Simulation summary

We ran DFT-r2SCAN on B2 AgLa and found that its calculated band gap is 0.0 eV. Experiment gives it a band gap of 0 eV (a metal, no gap). We ran AM05 on zinc-blende InAs (space group F-43m) (+3% biaxial strain in the (110) plane) (remark: without LO-TO splitting) and found that its highest Γ-point phonon frequency is 202 cm⁻¹. As measured, unstrained InAs (zinc blende, F-43m) has a highest zone-centre phonon of 218.7 cm⁻¹ (300 K, micro-Raman backscattering). When TaNbS5 (space group Pm) is calculated with DFT-r2SCAN, the heat of formation is -0.7 eV/atom. We ran DFT-r2SCAN on In2GeSiO7 (space group Cm) (-1.5% biaxial strain in the (100) plane) and found that its strain energy is 3.799 meV/atom and its average in-plane stress (tensile positive) is -3.282 GPa. When CuAsBr4 (space group C2/m) (at 1 GPa) is calculated with PBE+D3(BJ), the longest Br–neighbour distance in the first coordination sphere is 2.765 Å and the volume change is -4.737 %. We ran DFT (LDA) on Sc2MnAlO6 (space group P4/mmm) (remark: doubtful) and found that its DOS at the Fermi level is 0.300 states/eV per atom and its maximum local spin moment is 1.986 Bohr magnetons. When TaCo7 (space group P4/mmm) (on the lattice of MnCo7) is calculated with DFT-PBEsol (remark: doubtful), the density of states within about 0.2 eV of the Fermi energy is 1.124 states/eV per atom and the near-E_F spin polarization is -32.09 %. We ran DFT-PBE on PtNi2TeO6 (space group R3) (-0.8% uniaxial strain along [11-20]) and found that its magnetization M is 0.4 μB/atom. When a free-standing 2D crystal of Mo3S5Te is calculated with DFT-PBE (remark: doubtful), the ionization potential (IP) is 5.3 eV. We ran SevenNet-l3i5 (machine-learned potential) on Cu2HgSiO4 (space group P-3m1) (remark: without LO-TO splitting) and found that its highest Γ-point phonon frequency is 669 cm⁻¹. We ran DFT-PBE on Hf2TiMoO8 (space group P2/m) and found that its ⟨d⟩ from the Mo site to its 6 NNs is 2.037 Å. When NaBaZrBiO6 (space group P4/nmm) is calculated with MACE-MPA-0 (machine-learned potential), the cell volume per atom is 15 Å3/atom.